Computed values

crystal & space group & case & theory & result & experimental value \\
\hline
Ba(IO$_3$)$_2$ & R3, rhombohedral & - & r2SCAN & formation enthalpy -1.04 eV atom⁻¹ & Ba(IO3)2 (C2/c): formation enthalpy = -1027 kJ/mol (compiled standard thermochemical table) \\
Ta2N & P-31m & wavelength: 633, thickness: 10 & PBEsol & lowest of the three principal plasma energies 3.36 eV; reflectivity at 633 nm 54 %; localised surface plasmon Q factor (−ε$_1$/ε$_2$) for 633 nm light 0.00; L* 78; CIELAB red–green component 0.00; b* (yellowness/blueness) 3 & - \\
CuAuI$_2$ & I$\bar{4}$2d, tetragonal & - & HSE06 & theoretical energy band gap 1.52 eV & - \\
Sr2Ag & I4/mmm & - & r²SCAN+rVV10 & theoretical density 4.25 g/cm^3; cohesive energy E$_c$ 2.49 eV atom⁻¹ & - \\